DFT-PBEsol gives Li6PBi (space group P-6m2) ((0001)-plane biaxial strain: +0.75%) (remark: without LO-TO splitting) a top optical phonon of 492 cm⁻¹.

SevenNet-l3i5 (machine-learned potential) gives cubic cesium lead bromide (space group Pm-3m) (-2.4% [111] uniaxial strain) (remark: without LO-TO splitting) a top optical phonon of 77 cm⁻¹.

DFT-PBE gives an isolated sheet of silicon tetrafluoride (remark: without LO-TO splitting) a top optical phonon of 1077 cm⁻¹.

DFT-r2SCAN predicts that Cd2SeTe (space group R3m) (remark: without LO-TO splitting) has a top optical phonon of 173 cm⁻¹.

DFT-PBEsol gives chalcopyrite zinc germanium phosphide (remark: without LO-TO splitting) a top optical phonon of 386 cm⁻¹. In experiments on it, the highest zone-centre phonon is 399 cm⁻¹ (optical phonon spectroscopy).

MACE-MPA-0 (machine-learned potential) predicts that Sr2PtWO6 (space group I4/m) (remark: without LO-TO splitting) has a top optical phonon of 767 cm⁻¹.

PET-OMat-S+D3(BJ) (machine-learned potential) gives BeGa2O4 (space group P21/m) (+3.6% biaxial strain in the (001) plane, other dimensions held) (remark: without LO-TO splitting) a top optical phonon of 773 cm⁻¹.

SevenNet-0 (machine-learned potential) gives Ag2YAuCl6 (space group Fm-3m) (remark: without LO-TO splitting) a top optical phonon of 307 cm⁻¹.

rigid-ion Morse (force field) gives Ba2ZrSnO6 (space group P4/mmm) (remark: without LO-TO splitting) a top optical phonon of 839 cm⁻¹.

PBE+D3(BJ) predicts that α-SnO (space group P4/nmm) (+1.6% uniaxial strain along [001]) (remark: without LO-TO splitting) has a top optical phonon of 452 cm⁻¹.

DFT-PBEsol gives ordered Ba0.5Ca0.5ZrO3 (space group Fm-3m) (remark: without LO-TO splitting) a top optical phonon of 835 cm⁻¹.

PET-OMat-S (machine-learned potential) gives Ni3Cu3Al2 (space group P-4m2) (remark: without LO-TO splitting) a top optical phonon of 319 cm⁻¹.

DFT (LDA) gives Zn5Sn (space group R32) (remark: without LO-TO splitting) a top optical phonon of 222 cm⁻¹.

DFT-PBE gives a sheet of WTe2 (remark: without LO-TO splitting) a top optical phonon of 240 cm⁻¹.

DFT (LDA) predicts that Ba3P (space group P63/mcm) (at 2 GPa) (remark: without LO-TO splitting) has a top optical phonon of 270 cm⁻¹.

DFT-PBEsol predicts that ordered In0.5Ga0.5N (space group P3m1) (remark: without LO-TO splitting) has a top optical phonon of 646 cm⁻¹.